Task: estimate the DFT (PBE) result for Ge15Si (P3m1) (+2.4% biaxial strain in the (0001) plane, other dimensions held) (remark: doubtful).
Answer: energy relative to the unstrained cell 12.44 meV/atom

Q: What does EAM (force field) give for orthorhombic W2Mo (Cmme) (+1.2% biaxial strain in the (001) plane)?
A: The energy relative to the unstrained cell is 7.208 meV/atom and the mean in-plane stress, positive in tension is 5.951 GPa.

Q: What does DFT (PBEsol) give for cubic Ag2SnBr6 (Fm-3m)?
A: The volume is 28.7 Å³ per atom.

Q: What does DFT (PBEsol) give for hexagonal La2O3 (+3% uniaxial strain along [11-20])?
A: The computed band gap is 3.68 eV.
Experimentally, unstrained La2O3 (P-3m1) has a band gap of 6.0 eV (indirect, approximate).

Task: estimate the DFT (r2SCAN) result for Nb3Mo2CN4 (Amm2) (+1.5% biaxial strain in the (001) plane).
Answer: density of states within about 0.2 eV of the Fermi level 0.208 states/eV per atom

Q: What does DFT (r2SCAN) give for orthorhombic ordered Sc0.5Ga0.25Al0.25N (Imm2) (remark: doubtful: it includes the strain energy of another functional's geometry)?
A: The energy relative to the P4/mmm order is -29.54 meV/atom.

Q: What does DFT (PBEsol) give for orthorhombic SnCdSeTe (Pmm2)?
A: The density of states within about 0.2 eV of the Fermi level is 0.144 states/eV per atom, the shear modulus (Hill average) is 20.20 GPa, the Young's modulus (Hill average) is 51.26 GPa, the Poisson's ratio (Hill average) is 0.269, the longitudinal speed of sound in a polycrystal is 3.118 km/s and the transverse speed of sound in a polycrystal is 1.754 km/s.

Task: estimate the DFT (LDA) result for monoclinic Sr2CP2Cl2 (C2/m) (-1% biaxial strain in the (001) plane).
Answer: electron effective mass 1.60 electron masses

Q: What does DFT (PBEsol) give for orthorhombic La2InPbSi2 (Imm2)?
A: The computed band gap is 0.00 eV.

Q: What does DFT (PBEsol) give for Ba2CaOsO6 (Fm-3m)?
A: The magnetic moment is 0.16 μB per atom.

Task: estimate the HSE06@PBE result for a 2D form of Ge2Bi3SbTe8.
Answer: ionization energy 5.22 eV

Q: What does DFT (PBEsol) give for rhombohedral GaAlO3 (R3c) (+2.4% uniaxial strain along [0001])?
A: The volume is 9.2 Å³ per atom.

Task: estimate the PET-MAD-S 1.6 (machine-learned potential) result for body-centered cubic Na.
Answer: volume 37.6 Å³ per atom
Measurements on it find a volume of 39.49 Å³/atom (293 K, diffraction).

Task: estimate the DFT (PBEsol) result for orthorhombic Ba2TiSnO6 (Pmm2) (+0.5% biaxial strain in the (010) plane) (remark: doubtful).
Answer: hole mass (harmonic mean over directions) 1.076 m_e

Q: What does PW91+SOC give for TaNb3Se6 (Pm)?
A: The density of states within about 0.2 eV of the Fermi level is 0.423 states/eV per atom.

Q: What does DFT (PBEsol) give for trigonal ordered Sn0.25Si0.75 (P-3m1) (-1.5% biaxial strain in the (10-10) plane)?
A: The lowest optical phonon at the zone centre (negative if imaginary) is 44.45 cm⁻¹.